DFT results

KLiSe (space group P4/nmm), +1.5% biaxial strain in the (110) plane by GGA-PBEsol → softest optical mode frequency at q = 0 (negative if unstable) 89.02 cm^-1, mean κ_lat (T = 300 K) 3.082 W/m·K, lattice thermal conductivity perpendicular to the c axis at 300 K 3.758 W/m·K, c-axis component of the lattice thermal conductivity tensor at 300 K 1.731 W/m·K, κ_l,avg (300 K, no isotope scattering) 3.235 W/m·K
Li2CN2 (space group I4/mmm), -1.5% biaxial strain in the (001) plane by HSE → calculated bandgap 4.98 eV
SrCd2As2 (space group P-3m1) by DFT-LDA → calculated direct band gap 0.197 eV
cristobalite-like GeSe2 (space group I-42d) by rSCAN → volume 27.9 Å^3/atom
famatinite Cu3SbS4 (space group I-42m) by r²SCAN → ΔE_f -0.33 eV atom⁻¹ [measured: formation enthalpy = -248 kJ/mol (powder, 298 K, EMF)]
CuAl (space group P63/mmc) by r²SCAN → volume 13.3 Å^3/atom [measured: CuAl (C2/m): volume = 14.03 Å³/atom (diffraction)]
chalcopyrite AgAlS2 (space group I-42d) by GGA-PBEsol → volume 20.7 Å^3/atom [measured: volume = 20.80 Å³/atom (diffraction)]
NbAsP (space group Cm) by PET-OMAD-S (machine-learned potential) → modulus of rigidity (Hill average) 81.38 GPa, Young's modulus (Voigt–Reuss–Hill average) 203.2 GPa, ω_max(Γ) of the simulation cell 353.5 cm^-1, energy relative to the composition-weighted average of NbAs2 and NbP2 in their C2/m forms 14.95 meV per atom, Poisson's ratio (Voigt–Reuss–Hill average) 0.248, polycrystalline P-wave velocity 6.075 km s⁻¹
TiSiO4 (space group F-43m) by PET-OMAD-S (machine-learned potential) → bulk modulus B_0 112 GPa
rock-salt TiC by GFN1-xTB (tight binding) → volume 9.8 Å^3/atom [measured: volume = 10.13 Å³/atom (diffraction)]
cubic NbC by DFT-LDA → volume 10.8 Å^3/atom [measured: volume = 11.16 Å³/atom (diffraction)]
cristobalite-like BPO4, at 3 GPa by GGA-PBEsol → a-axis lattice constant 4.277 Å, cell parameter along the c axis 6.653 Å, mass density 2.887 g/cm3, average nearest-neighbour interatomic distance 1.474 Å, shortest center-to-vertex distance in the P coordination polyhedron 1.536 Å, maximum first-shell P–neighbour separation r_max 1.536 Å [measured: BPO4 (high-cristobalite type, I-4) at ambient pressure: density = 2.76 g/cm³ (flotation); BPO4 (tetragonal, I-4): a = 4.338, c = 6.651 Å (hydrothermally grown)]
Ti3Ru2Al (space group P4/mmm) by PET-OMat-S (machine-learned potential) (remark: without LO-TO splitting) → highest-frequency Γ mode without LO–TO splitting 329 cm^-1
GaAl2SbAs2 (space group I-4m2) by PET-OMAD-S (machine-learned potential) → softest optical mode frequency at q = 0 (negative if unstable) 66.46 cm^-1
CdCl2-type CdBr2 by DFT-LDA → volume 27.0 Å^3/atom
rock-salt KH by PET-OMAD-S (machine-learned potential) (remark: without LO-TO splitting) → highest-frequency Γ mode without LO–TO splitting 442 cm^-1